r²SCAN gives MnFeAl2 intermetallic in P4/mmm a volume per atom of 12.5 Å3/atom.
r²SCAN predicts that LaCo2B2 (lanthanum cobalt boride) in I4/mmm (-3% biaxial strain in the (001) plane) has a volume per atom of 12.8 Å3/atom.
vdW-DF-C09 predicts that Fe4Ir intermetallic in I4/m has a calculated energy gap of 0.00 eV.
r²SCAN predicts that tetragonal perovskite PTO (+3% shear strain between [110] and [001]) has an elastic strain energy of 1.928 meV/atom and a shearing stress of 1.565 GPa.
r²SCAN gives wurtzite-stannite Ag2ZnSiS4 a m_h* (harmonic average over directions) of 1.034 m₀.
AM05 gives diamond (carbon) (-1.5% uniaxial strain along [110]) a calculated direct band gap of 5.274 eV. In experiments on unstrained C (Fd-3m), the smallest direct gap is 7.3 eV (ultraviolet reflectance with Kramers-Kronig analysis).
r²SCAN predicts that Al2SeS in Pmn2_1 has a m_h* (harmonic average over directions) of 1.089 m₀.
HSEsol predicts that CrCuTe4 (chromium copper telluride) in P2/m (+1.5% biaxial strain in the (100) plane) has a calculated energy gap of 0.00 eV.